Computed values

Compound  Symmetry  Case  Method  Remark  Computed band gap E$_g$ [eV]  lab value
Al$_2$Cu$_2$S$_2$TeSe  No. 8  -  HSE06 hybrid DFT  -  1.0  -
CaHf$_2$Ir$_2$  No. 69  -  HSE06 hybrid DFT  -  0.0  -
ScInAl$_2$N$_4$  No. 115  +2.4% biaxial strain in the (100) plane, other dimensions held  LMBJ  -  2.6  -
BaY$_2$O$_4$  No. 227  +0.75% biaxial strain in the (110) plane  HSE06 hybrid DFT  -  4.8  -
Pb$_4$CdSTe$_4$  No. 166  +1.6% biaxial strain in the (0001) plane  DD-r2SCANH  -  1.0  -
Ga$_5$AlP$_3$N$_3$  No. 156  -  HSE06 hybrid DFT  -  0.0  -
SrSnO$_3$  No. 148  -  evGW0@PBEsol  -  4.9  SrSnO3 (Pnma): band gap = 4.16 eV
YAlI4  C2/m  -  HSE06 hybrid DFT  -  1.1  -
Nb3Au2  I4/mmm  +1.5% uniaxial strain along [100]  HSE06 hybrid DFT  -  0.0  -
Mg$_2$GaBiO$_6$  No. 146  -  GW (G0W0 from HSE06)  -  3.5  -
NbO  Pm-3m  +2% biaxial strain in the (110) plane  r2SCAN+D3(BJ)  -  0.0  unstrained NbO (Pm-3m): band gap = 0 eV (a metal, no gap)
InGaAsP  No. 115  -1.5% uniaxial strain along [001]  r2SCAN meta-GGA  -  0.9  -
Ba2LaO6Ru  R-3  [11-20] axis strained by +2%, remaining dimensions unchanged  WC  not the ground state; doubtful: the gap is so narrow that the bands may be crossed or inverted  0.1  -
ZnInAlSe$_3$Te  No. 1  -  r2SCAN0  -  3.0  -
Ni4MgSb  C2/m  on the lattice of Ni4ZnSb  DFT-LDA  -  0.0  -
CaZn2GaAl  Imm2  on the lattice of LaZn2GaAl  r2SCAN meta-GGA  -  0.0  -
InAl$_3$SbAs$_3$  No. 6  on the lattice of InGa3SbAs3  DFT-LDA  -  0.5  -
Ag$_2$GeCdCl$_6$  No. 146  -  GW (G0W0 from r2SCAN)  -  4.2  -
WMo$_3$S$_4$Se$_2$Te$_2$  No. 156  -  r2SCAN+D3(BJ)  -  0.0  -
BaPdSi$_3$  No. 107  -  HISS+SOC  -  0.0  -
Li$_2$ScF$_5$  No. 71  at 6 GPa  r2SCAN meta-GGA  -  6.9  -
Mo$_2$Sn$_3$Si  No. 42  -  PBEsol+DMFT  -  0.0  -
Ti$_3$TaC  No. 221  -  PBEsol+DMFT  -  0.0  -
LiScPtSi  F-43m  +2% biaxial strain in the (001) plane  DSH  -  1.3  -
Ag2HgGeTe4  I-4  -0.75% biaxial strain in the (001) plane  B1WC  -  0.5  -
SrMn$_2$Bi$_2$  No. 164  on the lattice of CaMn2Bi2  DFT (PBEsol)  -  0.0  -
RhAsSe  P213  -  evGW@r2SCAN  -  1.6  -
Al$_2$Se$_5$  No. 87  +1% biaxial strain in the (001) plane  WC  -  1.5  -
TaCu$_3$  No. 187  -  optB88-vdW  -  0.0  -
V3Cr  Immm  -  DFT-LDA  -  0.0  -
TaRhCoCu  No. 216  -  r2SCAN meta-GGA  -  0.0  -
BaIn2  Imma  -  HSE06 hybrid DFT  -  0.0  -